compound; space group; system; theory; remark; result; measured
Cu4FeS4; I-42m; -; PET-OMat-S (machine-learned potential); -; lowest optical phonon at the zone centre (negative if imaginary) 76.79 cm⁻¹; -
Ga2Te5; Cmc21; -; HSE06+D3(BJ); -; calculated band gap 1.10 eV; Ga2Te5 (I4/m): smallest direct gap = 1.36 eV (film, optical absorption corrected for scattering)
As2In5PSb2; R3m; -; r2SCAN meta-GGA; -; "lattice constant a 4.417 Å; lattice constant c 54.23 Å; density 5.427 g/cm³; mean distance to the nearest neighbour 2.657 Å"; -
chalcostibite CuS2Sb; -; -; r²SCAN+D3(BJ); doubtful: it includes the strain energy of another functional's geometry; formation energy -0.38 eV/atom; formation enthalpy = -126.9 kJ/mol (powder, 298 K, EMF with a Cu+ solid electrolyte)
Ti3SbGa2N2; P3m1; -; DFT (PBEsol); -; density of states within about 0.2 eV of the Fermi level 0.527 states/eV per atom; -
MgMnSi; P4/nmm; -; rVV10; not the ground state; "elastic constant C13 53.48 GPa; elastic constant C33 172.5 GPa; elastic constant C44 47.28 GPa; largest spin moment on one atom 1.835 μB; Poisson's ratio (Hill average) 0.263"; -
AuInS2; I-42d; -; HSE06 hybrid DFT; -; calculated band gap 0.38 eV; -
CdIn2SnN4; I-42m; on the lattice of CdIn2GeN4; PET-OMat-S (machine-learned potential); -; lowest optical phonon at the zone centre (negative if imaginary) 102.5 cm⁻¹; -